NbS$_{2}$Se$_{2}$Ta (space group P3m1), As substitutional on S (AsS) (next to 3 Nb), dopant: As, 25%; PBE+D3(BJ); a-axis length: 3.334 Å; length of lattice vector c: 12.51 Å; average nearest-neighbor distance at the 3-coordinate dopant site: 2.728 Å; volumetric strain based on volume per atom: -0.202 %
AlCdInO$_{4}$ (space group R3m); PBE; a-axis length: 3.353 Å; length of lattice vector c: 27.23 Å
wurtzite gallium antimonide (space group P6$_{3}$mc); PBEsol; a-axis length: 4.307 Å; length of lattice vector c: 7.097 Å; ρ: 5.577 g cm⁻³; mean nearest-neighbour distance: 2.642 Å; minimum atomic pair distance r$_{min}$: 2.642 Å [measured: GaSb (F-43m): density 5.619 g/cm³ (single crystal, 293 K)]
S$_{2}$Se$_{2}$TiZr (space group P3m1); PBE+D3(BJ); a-axis length: 3.557 Å; length of lattice vector c: 23.13 Å
CGeSi$_{2}$ (space group R3m), N substitutional on C (NC) (site 2 of 2), on 1 of 8 sublattice sites; PBEsol; a-axis length: 3.430 Å; length of lattice vector c: 35.47 Å; average nearest-neighbor distance at the 4-coordinate dopant site: 2.035 Å; volumetric strain based on volume per atom: 0.563 %
NbO$_{8}$ScSi$_{2}$ (space group I$\bar{4}$m2), In substitutional on Si (InSi) (site 2 of 2), on 1 of 6 sublattice sites; PBE; a-axis length: 6.541 Å; length of lattice vector c: 6.319 Å; average nearest-neighbor distance at the 4-coordinate dopant site: 1.990 Å; volumetric strain based on volume per atom: 5.793 %
Hf2ZrSSe5 (space group Cm); r2SCAN+D3(BJ); a-axis length: 19.41 Å; unit-cell parameter b: 3.741 Å; length of lattice vector c: 6.151 Å; ρ: 6.507 g cm⁻³; mean nearest-neighbour distance: 2.619 Å; β angle of the conventional unit cell: 90.17 degrees
In$_{2}$Te$_{6}$Zn$_{3}$ (space group P3m1), Cd substitutional on In (CdIn) (4-fold site), on 1 of 6 sublattice sites; rVV10; a-axis length: 4.392 Å; length of lattice vector c: 21.43 Å; average nearest-neighbor distance at the 4-coordinate dopant site: 2.856 Å; volumetric strain based on volume per atom: -0.239 %
zirconium germanate (ZrGeO$_{4}$) (space group P4/nbm); r2SCAN; a-axis length: 5.135 Å; length of lattice vector c: 4.697 Å
As$_{3}$Ga$_{6}$PSb$_{2}$ (space group Cm), S substitutional on As (SAs) (6-fold site), dopant: S, 8.33%; PBEsol; a-axis length: 5.552 Å; unit-cell parameter b: 5.340 Å; length of lattice vector c: 16.44 Å; average nearest-neighbor distance at the 6-coordinate dopant site: 2.689 Å; volumetric strain based on volume per atom: 0.271 %
HfNb$_{2}$Si$_{4}$Ti (space group R3m); r2SCAN; a-axis length: 3.660 Å; length of lattice vector c: 35.87 Å
F$_{2}$INaO$_{2}$ (space group Cmcm); r2SCAN; a-axis length: 6.941 Å; unit-cell parameter b: 7.249 Å; length of lattice vector c: 7.302 Å [measured: a = 6.929, b = 7.274, c = 7.35 Å (293 K, diffraction, on the paper's own axes)]
PbMgSSe (space group R3m); PBEsol; a-axis length: 3.983 Å; length of lattice vector c: 20.00 Å
zincblende cuprous chloride, S substitutional on Cl (SCl), on 1 of 16 sublattice sites; PBE; a-axis length: 5.425 Å; average nearest-neighbor distance at the 4-coordinate dopant site: 2.171 Å; volumetric strain based on volume per atom: -0.005 %
Ga2AlSb3 (space group P3m1); r2SCAN; a-axis length: 4.351 Å; length of lattice vector c: 10.64 Å; ρ: 5.059 g cm⁻³; mean nearest-neighbour distance: 2.659 Å; minimum atomic pair distance r$_{min}$: 2.652 Å
zirconium triselenide (ZrSe$_{3}$) (space group P2$_{1}$/m); PBE+D3(BJ); a-axis length: 5.346 Å; unit-cell parameter b: 3.721 Å; length of lattice vector c: 9.326 Å; ρ: 5.925 g cm⁻³; mean nearest-neighbour distance: 2.559 Å; β angle of the conventional unit cell: 97.41 degrees [measured: a = 5.411, b = 3.749, c = 9.44 Å (on the paper's own axes)]
Se$_{8}$Sn$_{3}$Zr (space group P$\bar{3}$m1); r2SCAN+D3(BJ); a-axis length: 7.648 Å; length of lattice vector c: 6.211 Å
In3Ga2AlN6 (space group Cm); PBEsol; a-axis length: 12.33 Å; unit-cell parameter b: 3.332 Å; length of lattice vector c: 7.966 Å; β angle of the conventional unit cell: 105.2 degrees
GST124 (GeSb$_{2}$Te$_{4}$) (space group R3m), S substitutional on Te (STe) (next to 3 Sb), on 1 of 16 sublattice sites; r2SCAN; a-axis length: 4.231 Å; length of lattice vector c: 43.42 Å; average nearest-neighbor distance at the 3-coordinate dopant site: 2.683 Å; volumetric strain based on volume per atom: -0.871 %
ReSnS$_4$ (space group P$\bar{6}$m2, no. 187), point defect Cl$_{\mathrm{S}}$ (next to 3 Re), 1 out of 16; PBE+D3(BJ); a-axis length: 3.420 Å; length of lattice vector c: 11.76 Å; average nearest-neighbor distance at the 3-coordinate dopant site: 2.683 Å; volumetric strain based on volume per atom: 1.145 %
Ga$_{5}$InN$_{6}$ (space group Cm); PBE; a-axis length: 12.10 Å; unit-cell parameter b: 3.273 Å; length of lattice vector c: 7.812 Å
GaInSe$_{2}$ (space group P3m1); PBE+D3(BJ); a-axis length: 3.894 Å; length of lattice vector c: 16.26 Å; ρ: 5.327 g cm⁻³; mean nearest-neighbour distance: 2.570 Å; average spacing between adjacent layers: 8.130 Å
Ga$_{2}$InN$_{6}$Sc$_{3}$ (space group P3m1), O substitutional on N (ON) (site 5 of 6), on 1 of 24 sublattice sites; r2SCAN; a-axis length: 3.149 Å; length of lattice vector c: 15.26 Å; average nearest-neighbor distance at the 6-coordinate dopant site: 2.263 Å; volumetric strain based on volume per atom: 0.055 %
Ge$_{2}$Si$_{5}$Sn$_{5}$ (space group Pmm2), As substitutional on Si (AsSi) (site 4 of 5), on 1 of 10 sublattice sites; PBEsol; a-axis length: 4.230 Å; unit-cell parameter b: 4.213 Å; length of lattice vector c: 17.72 Å; average nearest-neighbor distance at the 4-coordinate dopant site: 2.590 Å; volumetric strain based on volume per atom: 0.997 %